YAlTe3 in P21/m / SCAN0 / calculated direct band gap: 2.512 eV
CdInAlSe3Te in P1, uniaxial strain ε = +3.6% along [100] / HISS / calculated direct band gap: 2.468 eV
BN in Fmm2, [100], [010] shear strain component = +3% / HISS / calculated direct band gap: 6.723 eV; vs experiment: BN (hexagonal (h-BN), P63/mmc): smallest direct gap 6.45 eV (film, doped, 300 K, photocurrent excitation spectroscopy)
In2GaAl2N5 in I-4m2 / TPSSh / calculated direct band gap: 1.661 eV
Cd2Zn3Se3Te2 in R3m, +1% (11-20) biaxial strain, out-of-plane dimension fixed / r2SCAN / calculated direct band gap: 0.426 eV
MgHgZn2Te4 in P3m1 / ωB97X / calculated direct band gap: 5.393 eV
LiZn2AlO4 in I-42m / PBEsol / calculated direct band gap: 2.447 eV
Al5P4Sb in I-4m2 / HSE06 / calculated direct band gap: 1.570 eV
cubic ZnO2 / RS-DDH / calculated direct band gap: 5.580 eV
ZrO2 in Pbca, in the unit cell of SnO2 / LDA / calculated direct band gap: 3.807 eV; vs experiment: unstrained ZrO2 (monoclinic, P21/c): smallest direct gap 5.3 eV (electron energy loss spectroscopy)
Pb4CdSnSe6 in P-3m1 / LAK / calculated direct band gap: 0.810 eV
Li2BaCaBi2 in P-3m1 / AM05 (remark: doubtful: the gap is so narrow that the bands may be crossed or inverted) / calculated direct band gap: 0.561 eV